First-principles data

1. L12 Pt$_{3}$Sn: r2SCAN lattice constant a 4.030 Å; vs experimental value: a = 3.993 Å (ordered Cu3Au type)
2. ScCu$_{5}$Ga$_{7}$ in #8: r2SCAN lattice constant a 9.820 Å, lattice constant b 8.677 Å, lattice constant c 5.123 Å
3. Ga$_{8}$P$_{7}$As in #42: r2SCAN lattice constant a 7.747 Å, lattice constant b 15.49 Å, lattice constant c 10.95 Å
4. Cr$_{3}$FeB$_{2}$ in #42: PBEsol lattice constant a 4.176 Å, lattice constant b 7.106 Å, lattice constant c 7.188 Å, density 7.270 g/cm³, mean distance to the nearest neighbour 2.135 Å, mean distance from Fe to its 15 nearest neighbours 2.476 Å
5. Hf$_{2}$Ni$_{2}$AlSb in #43, Sc$_{Hf}$, substituted fraction x = 1/8: r2SCAN lattice constant a 8.488 Å, lattice constant b 8.451 Å, lattice constant c 12.01 Å, mean distance from the doped site to its 10 nearest neighbours 2.848 Å, change in volume per atom 0.475 %
6. TiNi$_{2}$ in #194: r2SCAN lattice constant a 4.700 Å, lattice constant c 7.668 Å
7. Mo$_{2}$STe$_{3}$, As$_{Te}$ (site 2 of 3) in a sheet, substituted fraction x = 1/18: r2SCAN lattice constant a 3.449 Å, lattice constant b 5.963 Å, height between the outermost atoms 3.766 Å, mean distance from the doped site to its 3 nearest neighbours 2.563 Å, change in area per atom -0.636 %
8. SnGeO$_{3}$ in #63: rev-vdW-DF2 lattice constant a 2.940 Å, lattice constant b 11.32 Å, lattice constant c 7.570 Å, density 6.306 g/cm³, mean distance to the nearest neighbour 2.015 Å, mean distance from Ge to its 6 nearest neighbours 1.949 Å
9. gallium(II) sulfide (GaS) in #166: rVV10 lattice constant a 3.661 Å, lattice constant c 23.22 Å; vs experimental value: a = 3.605, c = 23.45 Å (3-layer polytype, powder X-ray diffraction)
10. Ta3Sn in Pm-3n, Ir substituting for Sn, 1 in 8: r2SCAN lattice constant a 5.274 Å, mean distance from the doped site to its 12 nearest neighbours 2.900 Å, change in volume per atom -1.075 %
11. Y$_{6}$Si$_{2}$SbTe$_{3}$ in #2, Ga$_{Si}$, substituted fraction x = 1/6: r2SCAN lattice constant a 4.282 Å, lattice constant b 8.698 Å, lattice constant c 9.675 Å, mean distance from the doped site to its 6 nearest neighbours 2.905 Å, change in volume per atom 0.303 %
12. Sr2IrNi in R3m: r2SCAN lattice constant a 4.178 Å, lattice constant c 24.39 Å